Au5Cu in Pmmm, no. 47 was studied in r2SCAN meta-GGA, where its V/N equals 16.5 Å3/atom.
AlS (aluminium monosulfide) in P63/mmc, no. 194 (constrained to the GaS lattice) was studied in r²SCAN+D3(BJ) (remark: without LO-TO splitting), where its highest optical phonon frequency at Γ equals 504 cm-1.
Within r2SCAN meta-GGA, ScAl5N6 in P3m1 (-1.5% biaxial strain in the (0001) plane) (remark: without LO-TO splitting) is found to have a highest optical phonon frequency at Γ of 876 cm-1.
Within sX-LDA, IrCu2Al4 in Cmmm, no. 65 is found to have a computed energy gap of 0.00 eV.
Within DFT (PBEsol), PdFe8 in I4/mmm, no. 139 is found to have a V/N of 11.6 Å3/atom.
Within LAK, In2Al2NSb3 in P3m1 (remark: doubtful: it includes the strain energy of another functional's geometry) is found to have an E_form of 0.01 eV/atom.
Ba3MgAg2 in P4/mmm, no. 123 was studied in HISS, where its density of states within about 0.2 eV of the Fermi energy equals 0.904 states/eV per atom.
Within HSE06 hybrid DFT, MgPb3Sn2Te6 in C2/m, no. 12 (pressure: 8 GPa) is found to have a longest Mg–neighbour distance in the first coordination sphere of 2.926 Å and a volumetric strain of -12.75 %.
Within r2SCAN meta-GGA, LiTaIrAl in F-43m, no. 216 ((001)-plane biaxial strain: +3%) (remark: without LO-TO splitting) is found to have a highest optical phonon frequency at Γ of 450 cm-1.
CuMgAs in P63mc, no. 186 was studied in PET-MAD-S 1.6 (machine-learned potential), where its V/N equals 19.5 Å3/atom. Experimentally, CuMgAs (P4/nmm) has a volume of 16.31 Å³/atom (diffraction).
Within PET-OMat-S (machine-learned potential), ordered Ag2CdIn0.5Ga0.5 in Cmmm, no. 65 (remark: without LO-TO splitting) is found to have a highest optical phonon frequency at Γ of 147 cm-1.
Within DFT (PBEsol), MgBe3H4F4 in C2, no. 5 (remark: doubtful: the cell and its end members may not have kept one structure) is found to have an alloy formation enthalpy from the I212121 parent compounds BeHF and MgHF of 0.217 meV atom⁻¹.
Within r2SCAN meta-GGA, Cs2PtCl2Br2 in Pmm2 is found to have a static dielectric constant κ of 4.8.
CsRb2AsF6 in R3, no. 146 was studied in r2SCAN meta-GGA (remark: doubtful: two programs disagree under PBEsol), where its average electron effective mass equals 5.72 mₑ.
Within HSE06 hybrid DFT, IrRhZn4Si2 in P-6m2 is found to have a density of states within about 0.2 eV of the Fermi energy of 0.151 states/eV per atom.
Within DFT (PBEsol), Zr3Sn in Cmcm, no. 63 (constrained to the Ti3Sn lattice) is found to have a density of states within about 0.2 eV of the Fermi energy of 0.599 states/eV per atom.
Within PBEsol+DMFT, PdPtF6 in R-3, no. 148 (-0.5% uniaxial strain parallel to [0001]) is found to have a largest long-lived d-shell local moment in the paramagnetic state of 1.766 μ_B and a largest equal-time local magnetic moment of any d shell of 1.834 μ_B.
Mg3PdGa2Al3 in P-62m, no. 189 was studied in r2SCAN meta-GGA, where its ρph(300 K) in the ab plane equals 13.29 uOhm cm, its phonon-induced electrical resistivity in the c direction at room temperature equals 10.31 uOhm cm, its λe-ph equals 0.468 and its electronic mean free path at room temperature equals 9.737 nm.
Cd2HgTe3 in Cmc21, no. 36 was studied in r2SCAN meta-GGA, where its V/N equals 35.4 Å3/atom.
Within r²SCAN-L, ZrTiAg in P4/mmm, no. 123 is found to have an E_form of -0.02 eV/atom.
Within r2SCAN meta-GGA, Ga4PBiSb2 in R3m, no. 160 is found to have a density of states within about 0.2 eV of the Fermi energy of 0.055 states/eV per atom.
BaAgZn2 in Fm-3m, no. 225 was studied in HSE06 hybrid DFT, where its density of states within about 0.2 eV of the Fermi energy equals 0.792 states/eV per atom and its mean Fermi velocity ⟨vF⟩ equals 4.661 10⁵ m/s.
KAuTe in F-43m was studied in optB88-vdW, where its lowest optical phonon frequency at Γ (imaginary shown as negative) equals 10.98 cm-1.
ordered Sr0.5Ca0.5RuSi0.25Ge0.75 in I4mm, no. 107 ((001)-plane biaxial strain: +2.4%) was studied in MACE-MPA-0 (machine-learned potential), where its lowest optical phonon frequency at Γ (imaginary shown as negative) equals 83.63 cm-1.